formula & space group & case & experiment & theory & remark & result \\
\hline
Sn2GeSi5 & Cmm2, No. 35 & - & - & PET-OMat-S (machine-learned potential) & without LO-TO splitting & highest zone-center phonon 441 cm⁻¹ \\
In2GaAs3 & P3m1, No. 156 & - & - & DFT (LDA) & - & volume 25.8 Å³ per atom \\
HfZrTiN3 & P3m1, No. 156 & under biaxial strain of +0.5% in the (0001) plane & - & vdW-DF-C09 & - & computed band gap 0.00 eV \\
BaPbZr2O6 & Pmm2, No. 25 & under biaxial strain of -3% in the (001) plane & - & DFT (LDA) & doubtful & hole mass (harmonic mean over directions) 0.887 m_e \\
B2 LiMg & Pm-3m & - & - & DFT-PBE & - & volume 20.1 Å³ per atom \\
cubic BaZrO3 & Pm-3m & at 8 GPa, started as R3m & BaZrO3 (Pm-3m) at ambient pressure: volume = 14.73 Å³/atom (diffraction) & DFT-PBEsol & - & volume 14.1 Å³ per atom \\
GaB4P5 & Cm, No. 8 & - & - & PET-OMat-S (machine-learned potential) & - & shear modulus (Hill average) 108.3 GPa; Young's modulus (Hill average) 253.6 GPa; Poisson's ratio (Hill average) 0.171; Vickers hardness (empirical estimate) 16.36 GPa; longitudinal speed of sound in a polycrystal 9.014 km/s; transverse speed of sound in a polycrystal 5.681 km/s \\
BaSrFeBiSe6 & F-43m, No. 216 & P = 1.5 GPa & - & DFT-PBEsol & - & computed band gap 0.00 eV \\